{"formula": "Nb₄O₅ (001)", "sg": "No. 137", "case": "7.2 Å thick film", "xc": "HSE06", "remark": "doubtful: it includes the strain energy of another functional's geometry", "surface energy [J m-2]": 2.06}
{"formula": "NaHgF3", "sg": "R3c", "xc": "PBEsol", "C44 [GPa]": 16.19, "VRH Poisson's ratio": 0.355, "longitudinal sound speed in the polycrystalline material [km s⁻¹]": 3.183, "speed of sound (shear waves, polycrystal) [km s⁻¹]": 1.508, "elastic Debye temperature θD [K]": 204.9}
{"formula": "Ir₄ScSr₂Ge₃", "sg": "No. 115", "case": "Al substitutional on Ge (4-fold site), 1/12 substitution", "xc": "HSE06", "substitutional energy [eV]": -0.64}
{"formula": "Rb2CdSnTe4", "sg": "I-42m", "case": "(100) surface, 4.4 Å film", "xc": "HSE06", "calculated band gap [eV]": 2.35}
{"formula": "Pd5Ni", "sg": "C2/m", "xc": "r2SCAN", "longitudinal sound speed in the polycrystalline material [km s⁻¹]": 4.808, "speed of sound (shear waves, polycrystal) [km s⁻¹]": 2.322, "elastic Debye temperature θD [K]": 319.1}
{"formula": "Y2Cu2Ga", "sg": "Cmmm", "case": "(110) surface, 7.7 Å film", "xc": "PBEsol", "near-Fermi-level density of states (DOS, window half-width ≈ 0.2 eV) [states/eV per atom]": 0.740}
{"formula": "SnHgPb₂Te₃Se", "sg": "No. 6", "xc": "HSE06", "remark": "doubtful: the cells may differ in a second way, such as a distortion that only some of them made, so their differences needn't come from the stated change", "calculated band gap [eV]": 0.32}
{"formula": "CoNaCs₂F₆", "sg": "No. 166", "case": "Mg substitutional on Na, 1/4 substitution", "xc": "r2SCAN+rVV10", "net μ_spin per cell [μ_B]": 15, "max. atomic spin moment ms [μ_B]": 3.178}
{"formula": "Sr2La2MgIn3", "sg": "R3m", "xc": "r2SCAN+SOC", "remark": "doubtful: it includes the strain energy of another functional's geometry", "ΔHf [eV atom⁻¹]": -0.47}
{"formula": "SnInAg₆", "sg": "No. 187", "xc": "PBEsol", "near-Fermi-level density of states (DOS, window half-width ≈ 0.4 eV) [states/eV per atom]": 0.284}
{"formula": "HgBaKSb", "sg": "No. 216", "xc": "PET-OMat-S (machine-learned potential)", "lowest zone-center optical phonon frequency (negative if imaginary) [cm-1]": 41.23}
{"formula": "Ti3NbMo5", "sg": "Imm2", "xc": "PBEsol", "volume [Å^3/atom]": 15.7}
{"formula": "Pb₅Mg₂S₅Se₂", "sg": "No. 8", "case": "neutral Se antisite on the Pb site (site 5 of 5), 42-atom supercell", "xc": "sX-LDA", "calculated width of the largest electronic gap close to EF [eV]": 0.511, "calculated energy separation between the highest filled and lowest empty states [eV]": 0.511}
{"formula": "D022 TaPd3", "sg": "I4/mmm", "case": "Ca substituting for Pd (site 2 of 2), 1 in 27", "xc": "PET-OMat-S (machine-learned potential)", "substitutional energy [eV]": 2.30}
{"formula": "GeSiC (110)", "sg": "No. 109", "case": "7.1 Å thick film", "xc": "mBEEF", "remark": "doubtful: it includes the strain energy of another functional's geometry", "surface energy [J m-2]": 1.31}
{"formula": "Zn₂Cd₃Mg₃O₈", "sg": "No. 12", "case": "neutral Cd antisite on the Zn site, 32-atom supercell, elemental reference states", "xc": "r2SCAN+D3(BJ)", "formation energy E_f [eV]": 0.88}
{"formula": "Ni", "xc": "EAM (force field)", "volume [Å^3/atom]": 10.9, "measured": "volume 10.94 Å³/atom (diffraction)"}
{"formula": "Al₃Cu₂NiHf₂Sc", "sg": "No. 38", "case": "neutral Sc vacancy, 36-atom supercell", "xc": "r2SCAN", "near-Fermi-level density of states (DOS, window half-width ≈ 0.4 eV) [states/eV per atom]": 0.598}
{"formula": "ZnCuRh₂Sc₄", "sg": "No. 166", "xc": "PBEsol", "near-Fermi-level density of states (DOS, window half-width ≈ 0.4 eV) [states/eV per atom]": 0.644}
{"formula": "AlHfC₂ (110)", "sg": "No. 123", "case": "6.8 Å thick film", "xc": "MGGAC", "near-Fermi-level density of states (DOS, window half-width ≈ 0.2 eV) [states/eV per atom]": 0.612}
{"formula": "MoGe₂ (0001)", "sg": "No. 180", "case": "13.5 Å thick film", "xc": "MS0", "remark": "doubtful: it includes the strain energy of another functional's geometry", "surface energy [J m-2]": 1.60}
{"formula": "Al3B2N5", "sg": "R3m", "case": "neutral N vacancy (site 5 of 5), 40-atom cell, from the pure elements", "xc": "rMS-RPBEl", "remark": "doubtful: it includes the strain energy of another functional's geometry", "formation energy E_f [eV]": 4.74}
{"formula": "HgTeCl", "sg": "No. 2", "xc": "evGW0@r2SCAN", "calculated band gap [eV]": 1.54}
{"formula": "Sn₂Au₂Sr₃ (001)", "sg": "No. 12", "case": "7.6 Å thick film", "xc": "HSE06", "electron work function [eV]": 3.19}